r2SCAN+D3(BJ) predicts that CrO3 in Ama2, No. 40 (+3% uniaxial strain along [100]) has a volume of 14.1 Å³/atom. Experimentally, unstrained CrO3 (Ama2) has a volume of 14.71 Å³/atom (diffraction).